Computed values

crystal & symmetry & case & theory & remark & result & measured \\
\hline
orthorhombic SnGeN₂ & No. 46 & under biaxial strain of -1% in the (001) plane & PBE+D3 & - & hole mass (harmonic mean over directions) 0.609 m_e & - \\
Heusler InCu₂Lu & - & at 10 gigapascals & DFT (PBEsol) & - & lowest optical phonon at the zone centre (negative if imaginary) 152.1 cm⁻¹ & - \\
SbTe4 & P4/mcc & - & DFT (PBE) & - & lowest optical phonon at the zone centre (negative if imaginary) -27.39 cm⁻¹ & - \\
rhombohedral SnSiPAs & No. 160 & - & DFT (LDA) & - & volume 21 Å³/atom & - \\
tetragonal InSc₂BN₄ & No. 123 & - & DFT (PBEsol) & without LO-TO splitting & highest zone-center phonon frequency 1081 cm-1 & - \\
hexagonal BiLi₃ & No. 194 & under uniaxial strain of -2.4% in the [0001] direction & GLLB-SC & - & hole mass (harmonic mean over directions) 0.310 m_e & - \\
alpha-MnAs & P63/mmc & - & AM05 & - & net magnetic moment 1.2 μB/atom & saturation moment per atom 1.7 μB (hexagonal NiAs-type, single crystal, 0 K, magnetization) \\
cubic Zr₄CN₃ & No. 221 & - & SCAN & - & volume 12 Å³/atom & - \\
orthorhombic Hf₇ZrSi₈ & No. 47 & - & PET-MAD-S 1.6 (machine-learned potential) & - & formation energy -0.5 eV/atom & - \\
H3AlS3 & P212121 & - & PBE+D3(BJ) & - & volume 14 Å³/atom & - \\
MoS₂ & - & 2D sheet & DFT (PBEsol) & - & mean distance to the nearest neighbour 2.391 Å; height between the outermost atoms 3.118 Å; lattice constant a 3.140 Å; mean distance from the Mo site to its 6 nearest neighbours 2.391 Å & - \\
rhombohedral Al₄P₃As & No. 160 & - & DFT (PBEsol) & doubtful: it includes the strain energy of another functional's geometry & formation energy -0.5 eV/atom & - \\